Calculated properties

TaW6 (#139)
functional: r2SCAN
theoretical band gap: 0.00 eV

CsSnSe3 (#2)
functional: HSE06
theoretical band gap: 2.24 eV

La2Pt6Zn, (0001) slab, thickness ≈ 12 Å, indices referred to the ordered cell, Pd substituted for the outermost Pt
functional: mBEEF
theoretical band gap: 0.00 eV

V2MoS6 (C2/m), sheet, 1 layer
functional: HSE06+D3(BJ)
theoretical band gap: 0.00 eV

BiSe2 (C2/m), sheet, 3 layers
functional: HSEsol+SOC
theoretical band gap: 0.80 eV

Rb2AgRhCl6 (#164)
functional: r2SCAN+D3(BJ)-ATM
theoretical band gap: 1.59 eV

CoAs2O6 (10-11) surface (#162), 9.1 Å thin film
functional: HISS
remark: not the ground state
theoretical band gap: 4.93 eV

Zr2Ge (#140)
functional: PBEsol
theoretical band gap: 0.00 eV

Sr2Ca3Zn2 (C2/m)
functional: r2SCAN+D3(BJ)-ATM
theoretical band gap: 0.00 eV

Ta2W3S8Se2 (Cm), sheet, 1 layer
functional: HSE06+D3(BJ)
theoretical band gap: 0.56 eV

Ti2NbPd (110) surface (#123), 4.5 Å thin film
functional: PBEsol
theoretical band gap: 0.00 eV

BaAuGa2 (001) surface (#63), 10.8 Å thin film
functional: HSE06
theoretical band gap: 0.00 eV

Zr4Ru (#87)
functional: HSEsol
theoretical band gap: 0.00 eV

HfV2MoO6 (R3)
functional: SCAN+rVV10
theoretical band gap: 0.00 eV

MgF2, (110) slab, ~10 Å thick, outermost F replaced by Br
functional: HISS
theoretical band gap: 2.95 eV

Zr2Ti2CrN5 (I4/mmm)
functional: HSE06
theoretical band gap: 0.00 eV

Rh2Pd3, (0001) slab, ~11 Å thick ({111} of the parent cubic lattice)
functional: HISS
theoretical band gap: 0.00 eV

LiTlSe2 (110) surface (#122), 4.2 Å thin film
functional: WC
theoretical band gap: 1.53 eV

SrPdSb (11-20) surface (#194), 9.0 Å thin film
functional: HSE06
theoretical band gap: 0.00 eV

ZrV2Ga4 (101) surface (#139), 12.0 Å thin film
functional: HSE06
theoretical band gap: 0.00 eV

CoNi3Cu2 (11-20) surface (#156), 7.4 Å thin film
functional: HISS
theoretical band gap: 0.00 eV

Sr2AsI, (11-20) slab, thickness ≈ 9 Å, indices referred to the ordered cell, Sb substituted for the outermost As
functional: HSEsol
theoretical band gap: 1.60 eV

La3BiS2 (#164)
functional: vdW-DF-C09
theoretical band gap: 0.00 eV

Mn3P (001) surface (#63), 5.2 Å thin film
functional: PBEsol
remark: not the ground state; doubtful
theoretical band gap: 0.00 eV
experiment: bulk Mn3P (I-4): band gap = 0 eV (a metal, no gap)